DFT results

Formula, Symmetry, System, Functional, Remark, Result, expt.
Ca1 Na1 P1, "P-62m, No. 189", -, PET-OMAD-S+D3(BJ) (machine-learned potential), -, lowest optical phonon frequency at Γ (imaginary shown as negative) 142.7 cm^-1, -
Mg1 Se2 Zn1, "P6_3mc, No. 186", -, HSE06@PBE, -, computed lowest direct bandgap 2.491 eV, -
Hf1 S6 Sn1 Zr1, "P3m1, No. 156", -, DFT (PBEsol), -, "near-Fermi-level density of states (DOS, window half-width ≈ 0.2 eV) 0.386 states/eV per atom", -
As1 Cu1 Se2, "P-4m2, No. 115", -, AM05, doubtful: it relaxed to a cell whose proportions differ from the given one's by over 8%, E_form 0.05 eV per atom, "As1 Cu1 Se2 (phase not stated): formation enthalpy -73.8 kJ/mol (298 K, EMF)"
CdHgZn2Se4, P3m1, "+3% biaxial strain in the (0001) plane, other dimensions held", PET-OMAD-S (machine-learned potential), -, strain energy Es 16.17 meV atom⁻¹; average of the two in-plane principal stresses (tension taken as positive) 3.187 GPa, -
19H-SiC, "P3m1, No. 156", (10-10) plane strained biaxially by +0.5%, r2SCAN meta-GGA, -, volume 10.4 Å³ per atom, unstrained SiC (P3m1): volume 10.34 Å³/atom (diffraction)
Al2 Ga1 Sb3, "P3m1, No. 156", at 3 gigapascals, DFT (PBEsol), -, computed bandgap energy 0.69 eV, -
Ge1 Si1, "Amm2, No. 38", (100) plane strained biaxially by +1.2%, GFN1-xTB (tight binding), without LO-TO splitting, highest optical phonon frequency at Γ 386 cm^-1, "Si0.5Ge0.5 (diamond-type random alloy, Fd-3m): highest zone-centre phonon 490 cm⁻¹ (film, 300 K, Raman scattering)"